DFT results

Calculations on monoclinic K2SnCl6 with r²SCAN yield a lattice constant a of 7.063 Å, a lattice constant b of 7.217 Å, a lattice constant c of 12.19 Å, a density of 2.670 g/cm³, a mean distance to the nearest neighbour of 2.614 Å and a β of the conventional cell of 124.9 °. In experiments on it, a = 6.983, b = 7.012 Å (40 K, neutron powder diffraction, on the paper's own axes). In experiments on K2SnCl6 (cubic, Fm-3m), the density is 2.71 g/cm³.
With r2SCAN+D3(BJ), we obtain for CdSn3O4 [Pmm2] a lattice constant a of 3.759 Å, a lattice constant b of 7.688 Å, a lattice constant c of 4.652 Å, a density of 6.578 g/cm³, a mean distance to the nearest neighbour of 2.172 Å and a shortest distance from Cd to its first shell of neighbours of 2.216 Å.
With PBEsol, we obtain for Sc2TaNbO8 [P2] (ε_[100] = +1.2%, uniaxial) a lattice constant a of 4.866 Å, a lattice constant b of 5.641 Å, a lattice constant c of 5.069 Å, a density of 5.871 g/cm³, a mean distance to the nearest neighbour of 1.949 Å and a shortest distance from Ta to its first shell of neighbours of 1.902 Å.
With PBE, we obtain for MgZnSSe [P3m1] (ε_biax = +2% in the (0001) plane) a lattice constant a of 4.119 Å, a lattice constant c of 26.11 Å, a density of 3.476 g/cm³, a mean distance to the nearest neighbour of 2.463 Å, a shortest distance from Mg to its first shell of neighbours of 2.462 Å and a longest distance from Mg to its first shell of neighbours of 2.595 Å.
Calculations on calcite-type SrCO3 with r²SCAN yield a lattice constant a of 5.221 Å, a lattice constant c of 18.39 Å, a density of 3.389 g/cm³, a mean distance to the nearest neighbour of 1.538 Å, a shortest distance from C to its first shell of neighbours of 1.292 Å and a longest distance from C to its first shell of neighbours of 1.292 Å. Experiment gives SrCO3 (strontianite, Pnma) a density of 3.78 g/cm³ (from specific gravity).
With PBE, we obtain for Ga6P5As [Pmm2] a lattice constant a of 3.923 Å, a lattice constant b of 11.77 Å, a lattice constant c of 5.534 Å, a density of 4.212 g/cm³ and a mean distance to the nearest neighbour of 2.390 Å.
Calculations on anatase IrO2 [I41/amd] with PBEsol yield a lattice constant a of 3.872 Å, a lattice constant c of 9.589 Å, a density of 10.36 g/cm³ and a mean distance to the nearest neighbour of 1.973 Å. When IrO2 (tetragonal, P42/mnm) is measured, the density is 11.7 g/cm³ (298 K).
Calculations on gamma-P3N5 with r²SCAN yield a lattice constant a of 2.611 Å, a lattice constant b of 12.90 Å, a lattice constant c of 4.420 Å, a density of 3.635 g/cm³ and a mean distance to the nearest neighbour of 1.658 Å. Experimentally, it has a = 2.613, b = 12.872, c = 4.4 Å (diffraction, on the paper's own axes) and a density of 3.65 g/cm³ (γ).
Calculations on Ba3SrMo4O16 [P1] (-0.75% biaxial strain in the (010) plane) with r²SCAN yield a lattice constant a of 5.522 Å, a lattice constant b of 7.448 Å, a lattice constant c of 10.73 Å, a density of 4.897 g/cm³, a mean distance to the nearest neighbour of 1.923 Å and a shortest distance from Sr to its first shell of neighbours of 2.595 Å.
With PBEsol, we obtain for TaNbP2 [Pc] (ε_biax = -3% in the (001) plane) a lattice constant a of 4.547 Å, a lattice constant b of 4.547 Å, a lattice constant c of 6.240 Å, a density of 9.281 g/cm³, a mean distance to the nearest neighbour of 2.481 Å and a shortest distance from P to its first shell of neighbours of 2.480 Å.
With PBE+D3(BJ), we obtain for Hf2SSe3 [P-3m1] (ε_biax = +1% in the (0001) plane) a lattice constant a of 3.722 Å, a lattice constant c of 23.91 Å, a density of 7.247 g/cm³, a mean distance to the nearest neighbour of 2.630 Å, a shortest distance from Hf to its first shell of neighbours of 2.548 Å and a longest distance from Hf to its first shell of neighbours of 2.682 Å.
Calculations on olivine Mg2SiO4 (ε_[100] = +0.8%, uniaxial) with r²SCAN yield a lattice constant a of 10.24 Å, a lattice constant b of 5.950 Å, a lattice constant c of 4.742 Å, a density of 3.234 g/cm³, a mean distance to the nearest neighbour of 1.756 Å and a shortest distance from Si to its first shell of neighbours of 1.617 Å. In experiments on Mg2SiO4 (Pnma), a = 10.213, b = 5.985, c = 4.752 Å (295 K, diffraction, on the paper's own axes). In experiments on unstrained Mg2SiO4 (forsterite, Pnma), the density is 3.22 g/cm³ (theoretical density).
With r2SCAN+D3(BJ), we obtain for W2Mo2S7Se [P3m1] (at 2 GPa) a lattice constant a of 3.168 Å, a lattice constant c of 24.25 Å, a density of 6.797 g/cm³, a mean distance to the nearest neighbour of 2.407 Å, a shortest distance from S to its first shell of neighbours of 2.395 Å and a longest distance from S to its first shell of neighbours of 2.402 Å.
Calculations on δ-MoN [P63mc] (+2% uniaxial strain along [0001]) with PBE yield a lattice constant a of 5.712 Å, a lattice constant c of 5.786 Å, a density of 8.935 g/cm³, a mean distance to the nearest neighbour of 2.158 Å, a shortest distance from Mo to its first shell of neighbours of 2.139 Å and a longest distance from Mo to its first shell of neighbours of 2.250 Å. In the lab, unstrained MoN (hexagonal) shows a density of 9.18 g/cm³ (theoretical density). In the lab, unstrained MoN (hexagonal, P63mc) shows a = 5.725, c = 5.608 Å (superstructure cell with doubled axes).
Calculations on BiInSb2Te6 [R3m] (1 GPa) with PBE+D3(BJ) yield a lattice constant a of 4.277 Å, a lattice constant c of 58.57 Å, a density of 7.157 g/cm³, a mean distance to the nearest neighbour of 3.010 Å, a shortest distance from Bi to its first shell of neighbours of 3.043 Å and a longest distance from Bi to its first shell of neighbours of 3.231 Å.
With rev-vdW-DF2, we obtain for Pb5Ge3O8 [Cm] (-1% biaxial strain in the (010) plane) a lattice constant a of 4.941 Å, a lattice constant b of 4.896 Å, a lattice constant c of 23.09 Å, a density of 8.216 g/cm³, a mean distance to the nearest neighbour of 2.108 Å and a shortest distance from Ge to its first shell of neighbours of 1.894 Å.
With PBE, we obtain for W2Co2CuAl3 [Pmmm] (ε_biax = +1.5% in the (100) plane) a lattice constant a of 3.560 Å, a lattice constant b of 4.062 Å, a lattice constant c of 7.501 Å, a density of 9.644 g/cm³, a mean distance to the nearest neighbour of 2.562 Å and a shortest distance from W to its first shell of neighbours of 2.546 Å.
Calculations on CdHgBr4 [P-4m2] (ε_biax = +1% in the (001) plane) with PBE+D3(BJ) yield a lattice constant a of 4.216 Å, a lattice constant c of 11.21 Å, a density of 5.271 g/cm³, a mean distance to the nearest neighbour of 2.652 Å, a shortest distance from Hg to its first shell of neighbours of 2.668 Å and a longest distance from Hg to its first shell of neighbours of 2.668 Å.
Calculations on Sm2Co5Ga2 [R-3m] with PBE yield a lattice constant a of 5.229 Å and a lattice constant c of 35.07 Å.
With PBEsol, we obtain for YNbO4 [P2/c] (-1% biaxial strain in the (010) plane) a lattice constant a of 5.039 Å, a lattice constant b of 5.446 Å, a lattice constant c of 5.228 Å, a density of 5.722 g/cm³, a mean distance to the nearest neighbour of 1.959 Å and a shortest distance from Y to its first shell of neighbours of 2.270 Å. Experimentally, unstrained YNbO4 (β-fergusonite, C2/c) has a density of 5.57 g/cm³ (calculated from cell).
Calculations on MnO [R-3m] (ε_biax = -2% in the (0001) plane) with PBE yield a lattice constant a of 3.121 Å, a lattice constant c of 7.615 Å, a density of 5.501 g/cm³, a mean distance to the nearest neighbour of 2.204 Å, a shortest distance from Mn to its first shell of neighbours of 2.204 Å and a longest distance from Mn to its first shell of neighbours of 2.204 Å. Experiment gives unstrained MnO (NaCl type, rhombohedrally distorted, R-3m) a = 4.45 Å. Experiment gives unstrained MnO (manganosite, cubic, Fm-3m) a density of 5.37 g/cm³.
With PBEsol, we obtain for CdZnW2O8 [P2] (ε_biax = -1.5% in the (100) plane) a lattice constant a of 4.916 Å, a lattice constant b of 5.755 Å, a lattice constant c of 4.930 Å, a density of 8.019 g/cm³, a mean distance to the nearest neighbour of 1.891 Å and a shortest distance from O to its first shell of neighbours of 1.798 Å.
Calculations on β-Fe2PO5 [I41/amd] (+0.8% uniaxial strain along [001]) with r²SCAN yield a lattice constant a of 5.330 Å, a lattice constant c of 12.59 Å, a density of 4.137 g/cm³, a mean distance to the nearest neighbour of 1.728 Å, a shortest distance from P to its first shell of neighbours of 1.529 Å and a longest distance from P to its first shell of neighbours of 1.529 Å. Experimentally, unstrained Fe2PO5 (I41/amd) has a = 5.342, c = 12.485 Å (17 K, diffraction). Experimentally, unstrained Fe2PO5 (Pnma) has a density of 4.18 g/cm³ (single crystal, direct density measurement).
Calculations on CoAuIn2 [Cmmm] (ε_biax = +2% in the (100) plane) with PBE yield a lattice constant a of 5.459 Å, a lattice constant b of 9.810 Å, a lattice constant c of 9.462 Å, a density of 9.548 g/cm³, a mean distance to the nearest neighbour of 2.755 Å and a shortest distance from Au to its first shell of neighbours of 2.729 Å.
With PBE, we obtain for Sn2Ge2SeTe3 [Cm] (-3% uniaxial strain along [001]) (remark: doubtful) a lattice constant a of 14.60 Å and a longest distance from Ge to its first shell of neighbours of 3.314 Å.
Calculations on Sc6InN7 [R-3m] (ε_biax = -1% in the (0001) plane) with PBEsol yield a lattice constant a of 3.156 Å, a lattice constant c of 54.61 Å, a density of 5.103 g/cm³, a mean distance to the nearest neighbour of 2.231 Å, a shortest distance from In to its first shell of neighbours of 2.288 Å and a longest distance from In to its first shell of neighbours of 2.288 Å.
With PBE, we obtain for alpha-GaAsO4 [P3_121] a lattice constant a of 5.115 Å, a lattice constant c of 11.66 Å, a density of 3.936 g/cm³, a mean distance to the nearest neighbour of 1.740 Å, a shortest distance from O to its first shell of neighbours of 1.716 Å and a longest distance from O to its first shell of neighbours of 1.861 Å. Experimentally, GaAsO4 (P3121) has a = 5 Å (low quartz type) and a density of 4.2 g/cm³ (hexagonal, calculated from X-ray cell).
Calculations on Bi2MoO6 [Cmce] with PBEsol yield a lattice constant a of 5.352 Å, a lattice constant b of 16.51 Å, a lattice constant c of 5.391 Å, a density of 8.505 g/cm³, a mean distance to the nearest neighbour of 2.050 Å and a shortest distance from Mo to its first shell of neighbours of 1.876 Å. Experiment gives Bi2MoO6 (γ, koechlinite, Pca21) a density of 8.26 g/cm³ (pycnometry).
With PBE, we obtain for Ti3HfCN3 [R3m] (ε_biax = +1% in the (0001) plane) a lattice constant a of 3.117 Å, a lattice constant c of 29.86 Å, a density of 7.458 g/cm³, a mean distance to the nearest neighbour of 2.172 Å, a shortest distance from C to its first shell of neighbours of 2.170 Å and a longest distance from C to its first shell of neighbours of 2.244 Å.
With r²SCAN, we obtain for Pb3Sn3STe5 [Pmmm] a lattice constant a of 4.498 Å, a lattice constant b of 6.400 Å, a lattice constant c of 13.50 Å, a density of 7.040 g/cm³, a mean distance to the nearest neighbour of 3.144 Å and a shortest distance from Te to its first shell of neighbours of 3.169 Å.
With r²SCAN, we obtain for PbVO3 [P4mm] a lattice constant a of 3.791 Å, a lattice constant c of 4.732 Å, a density of 7.476 g/cm³, a mean distance to the nearest neighbour of 1.937 Å, a shortest distance from O to its first shell of neighbours of 1.659 Å and a longest distance from O to its first shell of neighbours of 1.982 Å. Experimentally, it has a = 3.8, c = 4.67 Å (293 K, diffraction).
Calculations on DyY2Mn9Pt2 [C2/m] with PBE yield a lattice constant a of 15.27 Å, a lattice constant b of 4.034 Å, a lattice constant c of 9.105 Å and a β of the conventional cell of 126.4 °.